Computed values

Formula, Space group, Case, Method, Remark, Mean atomic volume [A^3/atom], experiment
Al5P2AsSb2, Imm2, -, HSE06 hybrid DFT, -, 24, -
monoclinic Ag5 Cu3, P2/m, under biaxial strain of -0.8% in the (001) plane, PET-OMAD-S (machine-learned potential), -, 15, -
cubic Cu3Ge (copper germanide), Pm-3m, at 9 GPa, PET-OMat-S (machine-learned potential), -, 12, -
monoclinic In2Ge2O7 (indium germanate), C2/m, at 9 GPa, r2SCAN meta-GGA, -, 12, In2Ge2O7 (C2/m) at ambient pressure: volume = 12.54 Å³/atom (diffraction)
tetragonal Cr8 Ir1, I4/mmm, +3% [001] uniaxial strain, PET-OMat-S (machine-learned potential), -, 12, -
monoclinic Al1 I1 S1, P21/m, -, r²SCAN+D3(BJ), -, 30, -
monoclinic Al3 Cu1 Pt4, P2/m, -, HSE03, -, 14, -
tetragonal Fe2 Nb1 Ti3, P4/mmm, -, HISS, -, 14, -
trigonal B1 Ga4 In3 Sb8, P3m1, -1.2% [11-20] uniaxial strain, r2SCAN meta-GGA, -, 30, -
triclinic C9H6FeO8, P-1, -, r²SCAN+D3(BJ), -, 11, "volume = 11.81 Å³/atom (100 K, diffraction)"
Hf2FePdP2, P-4m2, -, MS1, -, 16, -
GeSi5, P-3m1, -, Tersoff (force field), -, 20, -
trigonal Pt2 S1 Se5 Sn1, P3m1, -, DFT-LDA, doubtful: it relaxed to a cell whose proportions differ from the given one's by over 8%, 21, -
monoclinic Al1 Na2 Ni1 O4, P2/m, -, r2SCAN meta-GGA, not the ground state, 10, -
Cd5S2Se2Te, P-1, -, r2SCAN meta-GGA, -, 23, -
monoclinic Ag1 Cu2 O10 S2, C2/m, at 2.5 GPa, PET-OMAD-S (machine-learned potential), doubtful: a label or description may not fit the structure that was computed, 11, -
cubic Pb1 Pd7, Fm-3m, at 4 GPa, HSE06 hybrid DFT, -, 15, -
orthorhombic MnSeO4 (manganese selenate), Cmcm, -, DFT (PBEsol), -, 13, MnSeO4 (Pnma): volume = 13.39 Å³/atom (diffraction)
tetragonal Al1 Au1 Te2, I-42d, -, HSE06 hybrid DFT, -, 30, -
monoclinic B2 Ba2 Ca1 Se6, C2/m, -, PET-OMat-S (machine-learned potential), -, 28, -
orthorhombic Hf1 O2 Se2 Zr1, Pmm2, -, vdW-DF-cx, -, 20, -
rhombohedral Mg5 S1 Se1 Te3, R3m, -, DFT (PBEsol), -, 30, -
In3GaP4, R-3m, at 3 GPa, DFT (PBEsol), -, 19, -
tetragonal Bi2O2Se (bismuth oxyselenide), I4/mmm, -, MACE-MPA-0 (machine-learned potential), -, 19, volume = 18.49 Å³/atom (diffraction)